Computed values

## hexagonal Mn$_{3}$Sn, P = 2 GPa
r2SCAN meta-GGA results
bulk modulus: 69 GPa
measured: Mn3Sn (hexagonal kagome, antiferromagnetic, P63/mmc) at ambient pressure: bulk modulus 64.5 GPa (single crystal, 300 K, resonant ultrasound spectroscopy)

## AuCu$_{2}$Te$_{6}$ (P$\bar{3}$1m)
HSE06 hybrid DFT results
lowest optical phonon at the zone centre (negative if imaginary): -48.78 cm⁻¹

## Al$_{2}$LaO$_{6}$Sc (P4/mmm), applied [100]–[001] shear of +1.5%
DFT (PBEsol) results
theoretical band gap: 1.98 eV

## GaB3N3P (Amm2)
vdW-DF3-opt2 results
density of states within about 0.2 eV of the Fermi level: 0.317 states/eV per atom

## Nb11Ta (Cmmm), at 3 GPa
HSE06 hybrid DFT results
density of states within about 0.4 eV of the Fermi level: 1.171 states/eV per atom

## Mg$_{2}$O$_{6}$PbZr (R3), (0001)-plane biaxial strain: +3%
HSE06+BSE results
binding energy of the lowest direct exciton: 0.564 eV
energy of the lowest bright exciton: 3.119 eV
refractive index at 589 nm with excitons: 2.269

## ZrTiWTe6 (P-31c)
DFT-LDA results
remark: doubtful: it includes the strain energy of another functional's geometry
energy relative to the P312 order: -0.526 meV/atom

## GeRb$_{2}$Sb$_{2}$ (Ibam)
DFT (PBEsol) results
remark: without LO-TO splitting
top optical phonon: 225 cm-1

## vanadium monoxide (R$\bar{3}$m), initial space group C2/m
HSE06 hybrid DFT results
theoretical band gap: 0.00 eV

## Te$_{5}$Tl$_{2}$ (C2/m)
r2SCAN meta-GGA results
density of states within about 0.2 eV of the Fermi level: 0.047 states/eV per atom

## AuBi$_{2}$CuO$_{2}$S$_{2}$ (P$\bar{4}$m2), fixed AgCuBi$_{2}$O$_{2}$S$_{2}$ cell
PBEsol+D3(BJ) results
remark: doubtful: the gap is so narrow that the bands may be crossed or inverted
theoretical smallest direct gap: 0.350 eV

## In5Sb3S3 (Pmm2)
r2SCAN meta-GGA results
volume: 33.3 Å³/atom

## As$_{2}$In$_{5}$N$_{3}$ (C2)
vdW-DF2 results
remark: doubtful: it includes the strain energy of another functional's geometry
energy of formation: 0.11 eV/atom

## C4HClN2S2 (P21/c), at 0.5 GPa
r2SCAN+D3(BJ) results
longest distance from C to its first shell of neighbours: 1.446 Å
change in volume: -4.427 %

## uranium dodecaboride (Fm$\bar{3}$m)
DFT (PBEsol) results
density of states within about 0.4 eV of the Fermi level: 0.334 states/eV per atom

## PdCo3Au3In5 (P3m1)
PET-OMat-S (machine-learned potential) results
energy of formation: 0.01 eV/atom